MoNi<sub>3</sub>Al<sub>2</sub> (space group P4/mmm) | optPBE-vdW | volume 12.5 Å³/atom
Mg4CuGa (space group I422), +1.5% biaxial strain in the (100) plane | DFT-PBEsol | volume 18.9 Å³/atom
MgHfO3 (space group R3c) | TPSS | volume 11.5 Å³/atom
PtPbSeTe (space group Pmn2<sub>1</sub>) | rVV10 | volume 27.2 Å³/atom
CrAs<sub>2</sub> (space group C2/m), uniaxial [001] strain of +1.5% | DFT-PBEsol | volume 14.9 Å³/atom
BSi<sub>2</sub>As (space group I-42d), (001) in-plane biaxial strain of +0.75% | B3PW91 | volume 16.4 Å³/atom
AuSn<sub>2</sub> (space group Pnnm), (010) in-plane biaxial strain of +3% | DFT-PBEsol | volume 25.3 Å³/atom; vs experimental value: unstrained AuSn2 (Pbca): volume = 23.88 Å³/atom (diffraction)
Sb<sub>2</sub>Al<sub>3</sub>P<sub>5</sub> (space group I-4m2), external pressure of 3 GPa | DFT (LDA) | volume 21.8 Å³/atom
Ba<sub>2</sub>SrSc<sub>4</sub>O<sub>9</sub> (space group R-3m) | DFT-HSE06 | volume 14.1 Å³/atom
MgLaYAl (space group F-43m) | LAK | volume 27.8 Å³/atom
Ba<sub>2</sub>SrO<sub>3</sub> (space group Immm), uniaxial [010] strain of -3% | rigid-ion Morse (force field) | volume 19.1 Å³/atom
BeSnPAs (space group I2<sub>1</sub>2<sub>1</sub>2<sub>1</sub>) | PET-OMat-S (machine-learned potential) | volume 21.4 Å³/atom